Simulation summary

ordered Si0.5Ge0.5 (#13); optB88-vdW; density of states within about 0.2 eV of the Fermi energy 0.394 states/eV per atom
CoFe2Mn (#166), +1% axial strain in the [11-20] direction; MACE-MPA-0 (machine-learned potential); total energy per atom referenced to zero strain 0.153 meV atom⁻¹; uniaxial stress (tension positive) 0.468 GPa
SnZn2SiO6 (#146); PBE+D3(BJ); mh* (harmonic average over directions) 2.237 m0
BST50 (BaSrTi2O6) (#6), external pressure of 6 GPa; vdW-DF-C09; calculated lowest direct bandgap 2.094 eV [experimental value: BaSrTi2O6 (alloy, Pm-3m): smallest direct gap = 3.96 eV (film, optical transmittance)]
ordered In0.25Ga0.75As (#8), ε_biax = +1.6% in the (100) plane; rSCAN; volume 24.8 Å³/atom
Pb2Zn2SeTe3 (R3m); PBE; calculated density 5.819 g/cm3; average nearest-neighbor distance ⟨dNN⟩ 2.796 Å; lattice parameter a 4.429 Å; c lattice constant 50.76 Å; ⟨d⟩ from the Pb site to its 4 NNs 3.081 Å
PbRu4Si3 (#146); r2SCAN; volume 14.7 Å³/atom
Zr3Si3N8 (#146); PBEsol; mh* (harmonic average over directions) 1.492 m0
Zr4InAlC2 (P-6m2); PBE; density of states within about 0.2 eV of the Fermi energy 0.317 states/eV per atom
FeRuBi2O6 (#123); PBEsol; volume 11.8 Å³/atom
AlB5As6 (#38); rev-vdW-DF2; calculated density 3.791 g/cm3; average nearest-neighbor distance ⟨dNN⟩ 1.992 Å; lattice parameter a 7.251 Å; length of lattice vector b 3.477 Å; c lattice constant 18.44 Å; average first-shell bond length around the As site 1.990 Å
ordered CdSe0.5Te0.5 (#156), external pressure of 4 GPa; LDA; volumetric strain -6.511 %
PbAuO2 (#194), +0.8% axial strain in the [0001] direction; PBE; volume 19.0 Å³/atom
Pb6SSe3Te2 (#6), -3% axial strain in the [001] direction; LDA (remark: doubtful: the gap is so narrow that the bands may be crossed or inverted); calculated band gap Eg 0.09 eV
MgPd6Au (P4/mmm), +4.5% biaxial strain in the (110) plane; EAM (force field); total energy per atom referenced to zero strain 36.94 meV atom⁻¹; average in-plane normal stress (+ tensile, − compressive) 8.150 GPa
hcp niobium (#194); PBEsol+SOC; density of states within about 0.2 eV of the Fermi energy 1.416 states/eV per atom; Fermi-surface average of vF 4.648 10⁵ m/s